Computed values

Crystal  Symmetry  Case  Theory  Remark  Result  experiment
spinel CoCr2O4  Fd-3m, cubic  -  r2SCANh  -  V/N 10.3 Å^3/atom  volume = 10.34 Å³/atom (diffraction)
Mo3Al2GeSi3  C2, monoclinic  -  r2SCAN+rVV10  -  V/N 14.1 Å^3/atom  -
Y3GaTe2  C2/m, monoclinic  temperature: 300  Boltzmann equation in the hybrid HSE06  -  HSE06 average phonon linewidth-to-frequency ratio at 300 K 0.7 %; proportion of lattice thermal conductivity due to interband phonon tunnelling at 300 K (Boltzmann transport, HSE06) 4.35 %  -
EuSnI4  P2/c  -  r2SCAN  the magnetic order is undecided  net magnetic moment μ 1.17 μB/atom  -
FeV2O6  P-1, triclinic  -  r2SCAN+U  -  net magnetic moment μ 0.00 μB/atom  -
SrCdSnSe4  Ama2, orthorhombic  -  r2SCAN+rVV10  -  V/N 29.1 Å^3/atom  -
Mg3MoN4  Pmn21  -  TASK  -  calculated E_g^dir − E_g (TASK) 0.06 eV  -
Gd(CN2)F  Cmcm, orthorhombic  -  HSE06  -  calculated smallest valence-to-conduction band separation at the same k-point 4.03 eV  -
ZnBe3Te4  P-43m, cubic  -  r2SCAN+rVV10  -  K_0 59 GPa  -
Cd3Te2S  P3m1  -  r2SCAN  -  c-axis phonon thermal conductivity κ_ph at T = 300 K (Boltzmann transport equation, r²SCAN meta-GGA) 3.47 W/(m·K)  -
Ta3VS6  P6_322, hexagonal  -  r2SCAN+rVV10  -  mass density 7.50 g cm⁻³; energy relative to competing phases -47 meV atom⁻¹; cohesion energy 6.22 eV/atom; DOS at the Fermi level 0.05 per eV per atom  -
MnRh3  Pm-3m, cubic  (221) surface  r2SCAN  -  E_vac − E_F 4.56 eV  -
Sb10Te3  R-3m, rhombohedral  -  r2SCAN with spin-orbit coupling  -  E_inv (r2SCAN, negative for inverted bands) -0.93 eV  -
melilite-type Ba2CdGe2O7  -  -  HSE06  -  net magnetic moment μ 0.00 μB/atom  -
ZrTiC  Imma  wavelength: 633, thickness: 10  PBEsol  -  lowest principal plasma energy 1.95 eV; second-highest principal plasma energy divided by the highest 0.91; optical reflectance for 633 nm light 52 %; plasmonic FOM (−Re ε/Im ε) at 633 nm 0.17; color coordinate L* 71; color coordinate a* 7  -
CaNi4O6  Cmcm, orthorhombic  -  r2SCAN  -  calculated bandgap energy 0.00 eV  -